Compound, Symmetry, Functional, V/N [Å³ per atom], experiment
VO2F, No. 9, r2SCAN+U, 12.2, -
SrSmAl8, No. 123, r2SCAN, 21.1, -
Sc3BeC4, No. 71, r2SCAN, 11.0, -
CuBr-IV, -, rev-vdW-DF2, 21.7, CuBr (F-43m): volume = 23.03 Å³/atom (diffraction)
CuMnVO5, C2/c, r2SCAN, 11.9, -
KMnF4, No. 14, PBEsol, 14.5, -
LiCuTe, No. 129, HSE06, 19.3, -
KMnCrCl6, No. 146, PBE, 25.0, -